Simulation summary

- ordered CdSe₀.₂Te₀.₈ (R3m), -3% (0001) biaxial strain: r2SCAN calculated band gap Eg 0.75 eV [lab value: unstrained CdSe0.2Te0.8 (alloy, F-43m): band gap 1.43 eV (photoluminescence)]
- SnGeSTe (Pm), +1% (100) biaxial strain: rev-vdW-DF2 strain energy Es 0.957 meV atom⁻¹, mean in-plane stress σ∥ (positive = tensile) 0.505 GPa
- MgTiAu₂ (P6₃/mmc): r2SCAN (remark: doubtful) bulk resistivity at room temperature 121.8 μΩ·cm
- Y2Se2S (P-1): PBEsol average electronic part of the relative permittivity 7.192, zero-frequency electronic refractive index (directional average) 2.682
- ZrAl₂Ge (I4/mmm): PBEsol incompressibility 113 GPa
- CaMg₃C₆ (Pm): r2SCAN low-frequency dielectric constant 10.9
- La₃Tl₂Ga (P3̄m1): HSE06 near-Fermi-level density of states (DOS, window half-width ≈ 0.2 eV) 0.421 states/eV per atom, GH 22.74 GPa, modulus of elasticity (Hill average) 59.62 GPa, second-order elastic constant C11 92.15 GPa, second-order elastic constant C12 38.36 GPa, second-order elastic constant C13 27.40 GPa
- CsAuCdSe₂ (Cmme), -0.75% (001) biaxial strain: r2SCAN largest Cd–ligand distance in the first coordination shell 2.701 Å, ε⊥ (normal to the (001) plane) 0.796 %
- Cd₂HgSe₃ (P4̄m2): DD-RSH-CAM calculated band gap Eg 1.10 eV
- VWB₄ (Immm): PBEsol ρ_calc 9.382 g/cm3, mean nearest-neighbor separation 1.935 Å, a-axis lattice constant 3.018 Å, b-axis length 5.237 Å, lattice parameter c 6.227 Å, average distance from the V site to its 12 nearest neighbors 2.332 Å
- wolframite-type ScNbO₄ (P2/c), +1% uniaxial deformation along [001]: AK13 average electronic part of the relative permittivity 5.035, zero-frequency electronic refractive index (directional average) 2.244
- ordered LaSe₀.₇₅S₀.₂₅ (Pm3̄m): LDA volume per atom 26.3 Å^3/atom
- ZnSc2SnN4 (I-4), on the lattice of ZnAl2SnN4: HISS calculated band gap Eg 4.38 eV
- TiAgF₆ (P1̄), +0.5% (001) biaxial strain: PBEsol (remark: without LO-TO splitting) maximum zone-center phonon frequency (no LO-TO splitting) 618 cm-1
- VNi (Pm3̄m): HSE06 (remark: doubtful; without LO-TO splitting) maximum zone-center phonon frequency (no LO-TO splitting) 286 cm-1
- AlInGa₂N₂As₂ (Pm): PBEsol+D3(BJ) near-Fermi-level density of states (DOS, window half-width ≈ 0.2 eV) 0.026 states/eV per atom